{"formula": "Ag7Cu3", "sg": "P4/mmm", "xc": "HSE06", "average DOS within approximately ±0.2 eV of the Fermi level [states/eV per atom]": 0.247}
{"formula": "In2TeS", "case": "substitutional P on the S site in a sheet, 1/9 substitution", "xc": "r2SCAN+rVV10", "remark": "doubtful", "VBM depth below vacuum [eV]": 5.85}
{"formula": "Nb2ScSi2", "sg": "P4/mbm", "xc": "LDA", "average DOS within approximately ±0.4 eV of the Fermi level [states/eV per atom]": 0.492}
{"formula": "MoWTa3", "sg": "C2/m", "case": "(010) slab, 9.1 Å slab", "xc": "vdW-DF2", "average DOS within approximately ±0.2 eV of the Fermi level [states/eV per atom]": 0.846}
{"formula": "MgBaTe2O7", "sg": "Ama2", "case": "substitutional As on the O site (site 1 of 5), 1/28 substitution", "xc": "r2SCAN+D3(BJ)", "remark": "doubtful: it includes the strain energy of another functional's geometry", "substitution energy [eV]": 4.72}
{"formula": "A15 Mo", "case": "(001) slab, 10.6 Å slab", "experiment": "bulk Mo (Im-3m): band gap = 0 eV (a metal, no gap)", "xc": "r²SCAN", "computed Eg [eV]": 0.00}
{"formula": "cuprite (Cu2O)", "case": "(311) slab, 7.6 Å slab", "xc": "vdW-DF2", "remark": "doubtful: it includes the strain energy of another functional's geometry", "γ_surf [J m-2]": 1.24}
{"formula": "TlSe-type GaInTe2", "case": "substitutional Fe on the Ga site, 1/8 substitution", "xc": "B3PW91", "remark": "doubtful", "total spin moment ms of the cell [μ_B]": 3}
{"formula": "MoCuO4-III", "case": "substitutional Cl on the O site (next to 1 Cu and 2 Mo), doped with 12.5% chlorine", "xc": "PBEsol+U", "remark": "not the ground state", "total spin moment ms of the cell [μ_B]": 1, "maximum spin magnetic moment on a single atom [μ_B]": 0.630}
{"formula": "MgCaSbI", "sg": "R-3m", "case": "two-dimensional crystal, 2L", "xc": "rVV10", "cleavage energy Ecl [J m-2]": 0.24}
{"formula": "GeTe2", "case": "thin (001)-oriented layer, ≈12 Å thick, Te → Se substitution at the outermost Te sites", "xc": "LDA", "VBM depth below vacuum [eV]": 5.33}
{"formula": "ZrHf3O8", "sg": "I-42m", "xc": "PBEsol", "polycrystalline shear modulus in the Voigt-Reuss-Hill approximation [GPa]": 76.19, "Young's modulus (Voigt–Reuss–Hill average) [GPa]": 203.1, "E_mix (ref. HfO2 and ZrO2, both P42/nmc) [meV atom⁻¹]": 0.655, "VRH Poisson's ratio": 0.333}
{"formula": "NiRuSc2", "sg": "Fm-3m", "case": "substitutional Mg on the Sc site, 1/16 substitution", "xc": "r²SCAN", "substitution energy [eV]": 1.03}
{"formula": "Ga2IrTi5", "sg": "I4/mmm", "xc": "r²SCAN", "average DOS within approximately ±0.2 eV of the Fermi level [states/eV per atom]": 0.620}
{"formula": "SrBa3", "sg": "P-6m2", "case": "(11-20) slab, 4.3 Å slab", "xc": "PBEsol", "γ_surf [J m-2]": 0.40}
{"formula": "In4Ga4P7As", "sg": "P1", "case": "neutral In vacancy (site 1 of 4), 32-atom cell, from the pure elements", "xc": "optB88-vdW", "remark": "doubtful: it includes the strain energy of another functional's geometry", "formation energy [eV]": 2.81}
{"formula": "Sn2CuMnS6", "sg": "Pm", "xc": "r2SCAN+rVV10", "remark": "doubtful: it includes the strain energy of another functional's geometry", "E_f [eV atom⁻¹]": -0.52}
{"formula": "AgCsSe4", "sg": "P2_12_12_1", "case": "neutral missing Se atom (next to 1 Ag and 1 Se), vs. pure elements, 24 atoms/cell", "xc": "r²SCAN", "formation energy [eV]": 0.60}
{"formula": "Ir4RuY5", "sg": "P4/mmm", "case": "(110) slab, 7.2 Å slab", "xc": "HSE12s", "remark": "doubtful: it includes the strain energy of another functional's geometry", "γ_surf [J m-2]": 1.64}
{"formula": "Al2Pd", "sg": "Fm-3m", "case": "substitutional Ti on the Al site, 1/32 substitution", "xc": "MS1", "remark": "doubtful", "average DOS within approximately ±0.4 eV of the Fermi level [states/eV per atom]": 0.378}
{"formula": "Pu2O2S", "sg": "P-3m1", "xc": "PBEsol+SOC", "maximum spin magnetic moment on a single atom [μ_B]": 4.550, "maximum absolute m_orb over all atomic sites [μ_B]": 2.120}
{"formula": "Ca2NiSn2", "sg": "C2/m", "case": "Al substituting for Sn (9-fold site), 1 in 12", "xc": "r2SCAN+rVV10", "average DOS within approximately ±0.4 eV of the Fermi level [states/eV per atom]": 0.530}
{"formula": "PtTe", "case": "thin (101)-oriented layer, ≈14 Å thick, Te → S substitution at the outermost Te sites", "xc": "LDA", "remark": "doubtful: the gap is so narrow that the bands may be crossed or inverted", "computed lowest direct bandgap [eV]": 0.337}
{"formula": "Ga3In4Sb7", "sg": "R3", "case": "neutral native Sb interstitial, vs. pure elements, 28 atoms/cell", "xc": "HSE06", "remark": "doubtful: it includes the strain energy of another functional's geometry", "formation energy [eV]": 3.65}
{"formula": "Cu3Au2", "sg": "R-3m", "case": "(0001) slab, 7.1 Å slab", "experiment": "Cu0.6Au0.4 (alloy): mean surface energy = 0.93 J/m² (1123 K)", "xc": "PBEsol", "γ_surf [J m-2]": 1.43}
{"formula": "Ga2InN2As", "sg": "Imm2", "xc": "r²SCAN", "V/N [Å³/atom]": 16.0}
{"formula": "SnTaHfS6", "sg": "P3m1", "case": "substitutional I on the S site (site 3 of 6), 1/24 substitution", "xc": "rMS-RPBEl", "remark": "doubtful: it includes the strain energy of another functional's geometry", "substitution energy [eV]": 0.97}
{"formula": "LaSrSi4", "sg": "I-4m2", "case": "(100) slab, 8.7 Å slab", "xc": "LDA", "work function Φ [eV]": 3.50}
{"formula": "Y3PdAg2", "sg": "P4/mmm", "case": "Pt substituting for Pd, 1 in 4", "xc": "r2SCAN+rVV10", "substitution energy [eV]": -0.87}
{"formula": "Ga4InAs3Sb2", "sg": "R3m", "case": "(11-20) slab, 8.4 Å slab", "xc": "HSE06", "conduction band minimum below the vacuum level [eV]": 3.72}
{"formula": "CuSbS2", "sg": "C2/c", "case": "(001) slab, 10.6 Å slab", "xc": "MS-B86bl", "remark": "doubtful: it includes the strain energy of another functional's geometry", "γ_surf [J m-2]": -0.12}
{"formula": "CuPt14Ta", "sg": "P4/mmm", "case": "substitutional Al on the Pt site (site 5 of 5), doped with 3.57% aluminum", "xc": "HSE06", "average DOS within approximately ±0.4 eV of the Fermi level [states/eV per atom]": 0.641}